Simulation summary

| crystal | method | V/N [Å³ per atom] | experimental value |
|---|---|---|---|
| monoclinic ZnWO4 | PBE | 11.4 | volume = 11.03 Å³/atom (diffraction) |